First-principles data

According to PBE, alpha-Sn (+1% [111] uniaxial strain) has a theoretical E$_g$ of 0.00 eV. In the lab, unstrained Sn (α, Fd-3m) shows a band gap of 0.0 eV (300 K).

At the HSE06 level, CaMg$_2$N$_2$ [P$\bar{3}$m1] (biaxial ε$_∥$ = -2.4%, (0001) plane) shows a theoretical E$_g$ of 3.44 eV. Experiment gives unstrained CaMg2N2 (trigonal P-3m1) a band gap of 3.2 eV (powder, 300 K, diffuse reflectance).